Computed values

Li<sub>6</sub>PS<sub>5</sub>Cl in F-43m, #216 | sX-LDA | calculated smallest direct gap 2.979 eV [lab value: band gap = 3.88 eV (powder, UV-vis diffuse reflectance)]
IrNi<sub>4</sub>CuAl<sub>4</sub> in Cm, #8, +3% biaxial strain in the (100) plane | DFT-PBEsol | DOS near E<sub>F</sub> (about ±0.2 eV) 0.524 states/eV per atom | strain energy 15.33 meV per atom | average of the two in-plane principal stresses (tension taken as positive) 5.548 GPa